InGa3AlN5 (P1), P1 order with 60% unlike pairs / GGA-PBE / volume: 12.3 Å³ per atom
rhombohedral BiFeO3 (BFO) (R3m, No. 160), at 16 GPa / GGA-PBEsol / volume: 10.5 Å³ per atom; vs experimental value: BiFeO3 (R3c) at ambient pressure: volume 12.47 Å³/atom (295 K, diffraction)
orthorhombic Sn3ZnO4 (Fmm2, No. 42) / SevenNet-0+D3(BJ) (machine-learned potential) (remark: doubtful: it relaxed to a cell whose proportions differ from the given one's by over 8%) / volume: 16.3 Å³ per atom
ZrSe3 (P21/m) / r2SCAN+rVV10 / volume: 24.1 Å³ per atom; vs experimental value: volume 23.89 Å³/atom (diffraction)
trigonal SnSi4C5 (P3m1, No. 156), -0.75% biaxial strain in the (0001) plane / SevenNet-l3i5 (machine-learned potential) / volume: 11.5 Å³ per atom
rhombohedral LiAlO2 (lithium aluminum oxide) (R3m, No. 160) / SevenNet-0 (machine-learned potential) / volume: 9.1 Å³ per atom; vs experimental value: LiAlO2 (P41212): volume 10.52 Å³/atom (diffraction)
orthorhombic WMo3Se8 (Pmm2, No. 25), -1.5% biaxial strain in the (010) plane / r2SCAN+rVV10 / volume: 20.3 Å³ per atom
orthorhombic AgNiO2 (silver nickelate) (Cmcm, No. 63) / SevenNet-0 (machine-learned potential) / volume: 12.0 Å³ per atom; vs experimental value: AgNiO2 (R-3m): volume 11.45 Å³/atom (diffraction)
Sc2InGaO6 (R-3), R-3 order with 0% unlike pairs / MACE-MPA-0 (machine-learned potential) / volume: 11.8 Å³ per atom
rhombohedral CoAgCu2 (R-3m, No. 166) / EAM (force field) / volume: 13.4 Å³ per atom
orthorhombic Li8SiGeO8 (Amm2, No. 38) / GGA-PBE / volume: 9.5 Å³ per atom
LiH (Fm-3m), -1% biaxial strain in the (001) plane / MACE-MPA-0 (machine-learned potential) / volume: 7.9 Å³ per atom; vs experimental value: unstrained LiH (Fm-3m): volume 8.16 Å³/atom (diffraction)
rhombohedral Zr2V3N5 (R-3m, No. 166) / GGA-PBEsol / volume: 9.8 Å³ per atom
trigonal NaLiSe2 (P3m1, No. 156), P3m1 order with 25% unlike pairs / PET-OMat-S (machine-learned potential) / volume: 23.1 Å³ per atom
tetragonal Ba2SnPbO6 (P4/mmm, No. 123) / GGA-PBE / volume: 15.6 Å³ per atom
orthorhombic TaVO5 (Cmmm, No. 65), at 6 GPa / CHGNet 0.3.0 (machine-learned potential) / volume: 16.7 Å³ per atom; vs experimental value: TaVO5 (Pnma) at ambient pressure: volume 16.19 Å³/atom (diffraction)